compound, symmetry, functional, volume [Å³/atom], expt.
B6P, R-3m, revTPSS, 8.7, -
CsCl-type ScAg, -, HSE06+D3, 19.0, volume 19.86 Å³/atom (diffraction)
Cr2(SO4)3, R-3, PBE+U, 12.9, volume 12.30 Å³/atom (diffraction)
tetragonal Ba3InS4Cl, "I4/mcm, #140", revPBE+D3, 27.5, "volume 27.93 Å³/atom (296 K, diffraction)"
MnAl2O4 spinel, Fd-3m, LAK, 10.0, -
Heusler Rh2MnGe, "Fm-3m, #225", vdW-DF-cx, 13.4, -
A15 V3Ge, "Pm-3n, #223", PBEsol, 13.0, volume 13.69 Å³/atom (diffraction)
FeSi-type MnSi, -, HSE06, 13.3, volume 11.84 Å³/atom (diffraction)
vysotskite (PdS), "P42/m, #84", r²SCANh, 17.3, volume 17.07 Å³/atom (diffraction)
isoferroplatinum (FePt3), -, r2SCAN, 14.7, volume 14.42 Å³/atom (diffraction)
O'3-NaNiO2, C2/m, r²SCANh, 9.7, volume 9.98 Å³/atom (diffraction)
hexagonal CaZnOS, "P63mc, #186", PBE+D3, 17.1, -